Computed values

We ran RPBE on layered perovskite RuSr2O4 (remark: in its own antiferromagnetic order) and found that its magnetization M is 0.0 μB per atom. When hexagonal Ti5Si3 is calculated with BEEF-vdW, the magnetization M is 0.0 μB per atom. We ran LDA on Al2MnO4 spinel (Fd-3m, No. 227) (remark: in its own antiferromagnetic order) and found that its magnetization M is 0.0 μB per atom. We ran vdW-DF-cx on Ca2CuO3 (Immm) (remark: in its own antiferromagnetic order) and found that its magnetization M is 0.0 μB per atom. We ran BLYP on orthorhombic Ni3La4O10 (Cmce, No. 64) (remark: in its own antiferromagnetic order) and found that its magnetization M is 0.0 μB per atom. We ran LAK on spinel Cr2CdSe4 (Fd-3m, No. 227) and found that its magnetization M is 0.9 μB per atom. In the lab, it shows a saturation moment per atom of 0.8571 μB (powder, SQUID magnetometry at low temperature). When SrFe12O19 (P63/mmc) is calculated with LDA, the magnetization M is 0.0 μB per atom. As measured, SrFe12O19 (P63/mmc) has a saturation moment per atom of 0.616 μB (M-type, magnetoplumbite, single crystal, 0 K). We ran rev-vdW-DF2 on alpha-MnS (Fm-3m) (remark: in its own antiferromagnetic order) and found that its magnetization M is 0.0 μB per atom. We ran SCAN on Pb3Sc5 (P63/mcm, No. 193) and found that its magnetization M is 0.0 μB per atom. We ran rev-vdW-DF2 on Magnéli phase Ti4O7 and found that its magnetization M is 0.1 μB per atom. We ran vdW-DF-cx on Ti4Ni2O (Fd-3m) and found that its magnetization M is 0.1 μB per atom. We ran B3LYP on Heusler InMnNi2 and found that its magnetization M is 1.3 μB per atom. As measured, InMnNi2 (Fm-3m) has a saturation moment per atom of 1.1 μB.